First-principles data

3R-tungsten disulphide (+2.4% shear deformation between [11-20] and [1-100]) was studied in GFN1-xTB (tight binding), where its calculated lowest direct bandgap equals 2.031 eV. Experiment gives unstrained WS2 (3R, R3m) a smallest direct gap of 2.06 eV (77 K, A exciton transition energy, exciton binding not added).
rhombohedral Cs3PS3 [R3m, rhombohedral] (+1.5% uniaxial deformation along [1-100]) was studied in DD-RSH-CAM, where its calculated lowest direct bandgap equals 4.458 eV.
hexagonal yttrium copper tin selenide (Y3CuSnSe7) [P63, hexagonal] (at the lattice parameters of La3CuSnSe7) was studied in HSE06, where its calculated lowest direct bandgap equals 2.281 eV.
Within r2SCAN+rVV10, hexagonal hafnium(IV) selenide [P63mc, hexagonal] is found to have a calculated lowest direct bandgap of 1.742 eV. Experimentally, HfSe2 (1T, P-3m1) has a smallest direct gap of 2.02 eV (reflectivity).
double perovskite strontium aluminum niobate (-1% biaxial strain parallel to (001)) was studied in HSE06, where its calculated lowest direct bandgap equals 4.578 eV, its E(ε) − E(0) equals 2.804 meV/atom and its mean biaxial stress (tension positive) equals -3.636 GPa.
Within HSE06, rhombohedral scandium sesquitelluride [R-3c, rhombohedral] is found to have a calculated lowest direct bandgap of 1.175 eV.
Within QSGW, tetragonal AlGe2Sb [I-42d, tetragonal] is found to have a calculated lowest direct bandgap of 0.939 eV.
2-MnP4 [P-1] (-2% biaxial strain in the (010) plane) was studied in HSE06, where its calculated lowest direct bandgap equals 1.579 eV, its E(ε) − E(0) equals 15.27 meV/atom and its mean biaxial stress (tension positive) equals -8.993 GPa. In experiments on unstrained MnP4 (monoclinic 8-layer (8L), C2/c), the band gap is 0.28 eV (single crystal, thermal gap, twice the resistivity activation energy, resistivity vs temperature).
trigonal scandium indium tungsten oxide (ScInWO6) [P-31c, trigonal] was studied in DD-RSH-CAM, where its calculated lowest direct bandgap equals 5.336 eV.
Within DD-r2SCANH+SOC, orthorhombic caesium peroxide [Cmce, orthorhombic] (+2.25% uniaxial deformation along [010]) is found to have a calculated lowest direct bandgap of 4.806 eV.
Within LDA, BiTaO4 [I41/a] is found to have a calculated lowest direct bandgap of 3.483 eV. In the lab, BiTaO4 (P-1) shows a band gap of 2.77 eV (powder, UV-visible diffuse reflectance).
Within TASK, Zn2PBr [I-42d] (-1.5% uniaxial strain along [001]) is found to have a calculated lowest direct bandgap of 3.550 eV.
tetragonal cadmium zinc selenide (CdZn3Se4) [P-4m2, tetragonal] was studied in HSE06, where its calculated lowest direct bandgap equals 2.007 eV. As measured, CdZn3Se4 (alloy, F-43m) has a band gap of 2.46 eV (film, 15 K, photoluminescence).
monoclinic Cu2SrSiSe2Te2 [C2, monoclinic] (at the lattice parameters of BaCu2SiSe2Te2) was studied in r2SCAN, where its calculated lowest direct bandgap equals 1.440 eV.
Sc2S2Te [Immm] was studied in HSE06, where its calculated lowest direct bandgap equals 2.195 eV.
Within PBEsol, monoclinic ZnC4H4Se4 [C2, monoclinic] is found to have a calculated lowest direct bandgap of 1.675 eV.
monoclinic Ca2Ba2SiGeS8 [Pm, monoclinic] was studied in PBEsol, where its calculated lowest direct bandgap equals 2.528 eV.
SrGeTeO6 [P312] was studied in GW (G0W0 from r2SCAN), where its calculated lowest direct bandgap equals 6.240 eV.
triclinic Sr3Ra3Se2O4 [P-1, triclinic] (at the lattice parameters of Ra3Sr3S2O4) was studied in LC-ωPBE, where its calculated lowest direct bandgap equals 7.871 eV.
Within HSE06, half-Heusler IrTiSb (+2.4% uniaxial deformation along [110]) is found to have a calculated lowest direct bandgap of 2.394 eV. Experimentally, unstrained IrTiSb (F-43m) has a smallest direct gap of 2.4 eV (powder, diffuse reflectance).
orthorhombic barium strontium oxide (Ba3Sr4O7) [Immm, orthorhombic] was studied in HSE06, where its calculated lowest direct bandgap equals 3.868 eV.
tetragonal Y3O4I [P4/mmm, tetragonal] was studied in HSE06, where its calculated lowest direct bandgap equals 2.964 eV and its hole conductivity effective mass (directional harmonic mean) equals 1.116 m_0.
orthorhombic BaSi2 [Pnma] (+1.6% biaxial strain in the (010) plane, other dimensions held) was studied in GW (G0W0 from r2SCAN), where its calculated lowest direct bandgap equals 1.637 eV. Measurements on BaSi2 (Pnma) find a smallest direct gap of 1.39 eV (film, 500 nm, 295 K, direct absorption edge from photocurrent spectrum).
Within B3LYP, orthorhombic AlIn3PAs3 [Pmm2, orthorhombic] is found to have a calculated lowest direct bandgap of 0.945 eV.